When the In$_{Ga}$ defect in Mn$_{2}$Zn$_{5}$Ga in Pbam (1 in 4) is calculated with DFT-PBEsol, the density of states within about 0.4 eV of the Fermi level is 0.465 states/eV per atom, the spin polarisation near the Fermi level is -12.12 %, the net spin moment of the cell is 20.18 μB and the largest spin moment on one atom is 2.766 μB. When the (110) surface of TaNbVW in F-43m (9.0 Å film) is calculated with HISS+SOC (remark: doubtful: it includes the strain energy of another functional's geometry), the surface energy is 2.8 J/m². When the (11-20) surface of BaIr2PdGa4 in R-3m (8.5 Å film) is calculated with hybrid DFT (HSE06) (remark: doubtful), the density of states within about 0.2 eV of the Fermi level is 0.388 states/eV per atom. We ran HSE12 on an ultrathin sheet of Ge$_{2}$SSe in P2$_{1}$/c (1 layer) and found that its ionization energy is 5.1 eV. Experimentally, Ge2SSe (alloy, Pnma) has an ionisation energy of 5.6 eV (XPS). When MgLa$_{2}$CoO$_{6}$ in R$\bar{3}$ is calculated with DFT (r2SCAN), the lattice constant a is 5.483 Å and the lattice constant c is 13.18 Å. We ran DFT (r2SCAN) on the (10-11) surface of KTaO3 in R-3 (13.6 Å film) and found that its electron affinity is 1.3 eV. When the (100) surface of CaYAgS3 in P21/m (21.9 Å film) is calculated with r²SCAN+SOC, the calculated band gap is 1.1 eV. We ran DFT-PBEsol on the V$_{P}$ (q = 0) defect in La$_{3}$P$_{2}$S in P$\bar{3}$m1 (54-atom cell) and found that its density of states within about 0.4 eV of the Fermi level is 0.391 states/eV per atom. When an ultrathin sheet of NbTe$_{2}$ (niobium(IV) telluride) is calculated with hybrid DFT (HSE06), the calculated band gap is 0.0 eV. We ran DFT (r2SCAN) on CaAu10Ag2 in P-1 and found that its lattice constant a is 5.758 Å, its lattice constant b is 7.130 Å and its lattice constant c is 7.225 Å. When the (100) surface of Zr2TiGeO8 in Imm2 (9.9 Å film) is calculated with DFT-PBEsol, the calculated smallest direct gap is 1.653 eV. When Y$_{2}$SSeH$_{2}$ in P$\bar{3}$m1 is calculated with PET-OMAD-S (machine-learned potential), the volume is 15 Å³ per atom. When the (110) surface plane of Pt (platinum) in I4/mmm (11.9 Å film) is calculated with DFT (r2SCAN), the density of states within about 0.2 eV of the Fermi level is 1.135 states/eV per atom. We ran SCAN+rVV10 on a neutral K vacancy in KLaO2 in P63/mmc (32-atom cell, from the pure elements) (remark: doubtful: it includes the strain energy of another functional's geometry) and found that its formation energy is 3.9 eV. We ran DFT (r2SCAN) on the O$_{i}$ (q = 0) defect in Ba$_{6}$Bi$_{3}$O$_{2}$ in I4/mmm (33-atom cell) and found that its density of states within about 0.4 eV of the Fermi level is 0.646 states/eV per atom. We ran DFT-PBEsol on ZnHgGe$_{2}$P$_{3}$As in P1 and found that its formation energy is -0.1 eV per atom. We ran PET-OMAD-S (machine-learned potential) on Pd$_{2}$Au$_{5}$AgHg in Cm and found that its formation energy is -0.1 eV per atom. When a neutral Gd vacancy (site 1 of 2) in Gd3InO6 in Cmc21 (40-atom cell, from the pure elements) is calculated with DFT-PBEsol, the formation energy is 13.3 eV. When the (110) surface plane of RuIrO$_{4}$ in I4$_{1}$md (8.9 Å film) is calculated with DFT-PBEsol, the surface energy is 2.0 J/m². We ran SOGGA on a thin film exposing the (110) face of Co$_{3}$Pt$_{2}$Al (about 8 Å thick ({110} on the underlying tetragonal axes), with Mn for the outermost Al) (remark: doubtful) and found that its density of states within about 0.2 eV of the Fermi level is 1.321 states/eV per atom. We ran rMS-RPBEl on the V$_{Pd}$ (q = 0) defect (site 3 of 5) in NbMnPd$_{14}$ in P4/mmm (32-atom cell) and found that its density of states within about 0.4 eV of the Fermi level is 1.023 states/eV per atom, its spin polarisation near the Fermi level is -4.22 %, its net spin moment of the cell is 9.881 μB and its largest spin moment on one atom is 4.096 μB. We ran hybrid DFT (HSE06) on the Ir$_{Ga}$ defect in Ga$_{2}$Te$_{5}$ (digallium pentatelluride) in I4/m (1 in 8) and found that its substitution energy is 1.9 eV. We ran DFT (LDA) on the V$_{Cl}$ (q = 0) defect in RbMgCl$_{3}$ (rubidium magnesium trichloride) in Pm$\bar{3}$m (40-atom cell) (remark: doubtful) and found that its net spin moment of the cell is 0.000 μB and its largest spin moment on one atom is 0.000 μB. When the dicesium cerium hexachloride (111) surface in Fm-3m (18.3 Å thin film) is calculated with hybrid DFT (HSE06), the calculated smallest direct gap is 3.508 eV. When the Zn$_{Al}$ defect in TiMo$_{5}$Al$_{2}$ in R$\bar{3}$m (1 in 8) is calculated with r²SCAN-L, the density of states within about 0.4 eV of the Fermi level is 1.136 states/eV per atom. We ran PBEsol+SOC on the Ce$_{Ti}$ defect in L12 TiPt$_{3}$ in Pm$\bar{3}$m (1 in 8) and found that its density of states within about 0.4 eV of the Fermi level is 0.960 states/eV per atom. When the (010) surface plane of ZrMoSi in Pnma (7.0 Å film) is calculated with vdW-DF-C09, the work function is 3.5 eV. We ran DFT-PBEsol on Sr$_{2}$CaO$_{3}$ in P$\bar{3}$m1 and found that its elastic constant C13 is 59.50 GPa, its elastic constant C33 is 183.2 GPa, its elastic constant C44 is 67.91 GPa, its Poisson's ratio (Hill average) is 0.237, its longitudinal speed of sound in a polycrystal is 6.297 km/s and its transverse speed of sound in a polycrystal is 3.697 km/s. We ran MEAM (force field) on Mn2Fe5Co in R3m (remark: without LO-TO splitting) and found that its highest zone-center phonon is 270 cm⁻¹. When the V$_{Zn}$ (q = 0) defect in HfWZn$_{4}$ in F$\bar{4}$3m (24-atom cell, from the pure elements) is calculated with PET-OMat-S (machine-learned potential), the formation energy is 1.6 eV. We ran MGGAC on the (110) surface plane of Ca$_{3}$Mg$_{2}$Ag in P4/mmm (7.9 Å film) and found that its work function is 2.9 eV. When La$_{2}$Pd$_{5}$Pt$_{7}$Sb$_{2}$ in Fmm2 is calculated with DFT (r2SCAN), the density is 14.29 g/cm³, the mean distance to the nearest neighbour is 2.839 Å, the lattice constant a is 8.274 Å, the lattice constant b is 8.275 Å, the lattice constant c is 16.42 Å and the mean distance from Pd to its 12 nearest neighbours is 2.918 Å.